{"compound": "ScInGa2O6", "space_group": "R3", "method": "MACE-MPA-0 (machine-learned potential)", "volume [Å^3/atom]": 11.2}
{"compound": "rhombohedral CaMg", "space_group": "R-3m, no. 166", "method": "MEAM (force field)", "volume [Å^3/atom]": 31.9}
{"compound": "cubic ordered Mg0.75Cd0.25S", "space_group": "Pm-3m, no. 221", "method": "LDA", "volume [Å^3/atom]": 17.5}
{"compound": "In4Al4P4Sb3As", "space_group": "R3m", "method": "GGA-PBE", "volume [Å^3/atom]": 27.4}
{"compound": "monoclinic AgAu4In5", "space_group": "Pm, no. 6", "method": "GGA-PBEsol", "volume [Å^3/atom]": 21.0}
{"compound": "monoclinic InGaAlSb3", "space_group": "Pm, no. 6", "method": "r²SCAN", "volume [Å^3/atom]": 31.1}
{"compound": "tetragonal Mg2SnPbO4", "space_group": "I4mm, no. 107", "method": "PBE+D3(BJ)", "volume [Å^3/atom]": 17.2}
{"compound": "hexagonal CoCu", "space_group": "P-6m2, no. 187", "method": "GGA-PBEsol", "volume [Å^3/atom]": 10.9}
{"compound": "hexagonal SiO2", "space_group": "P6422, no. 181", "method": "rigid-ion Morse (force field)", "volume [Å^3/atom]": 13.8, "expt.": "volume = 13.23 Å³/atom (diffraction)"}
{"compound": "orthorhombic SrZrO3", "space_group": "Pnma, no. 62", "method": "GGA-PBEsol", "volume [Å^3/atom]": 13.7, "expt.": "volume = 13.79 Å³/atom (diffraction)"}
{"compound": "RhPb2", "space_group": "I4/mcm", "method": "PET-OMat-S (machine-learned potential)", "volume [Å^3/atom]": 23.0, "expt.": "volume = 21.64 Å³/atom (diffraction)"}
{"compound": "cubic NiRu3Si8", "space_group": "Pm-3m, no. 221", "method": "RPBE", "volume [Å^3/atom]": 15.0}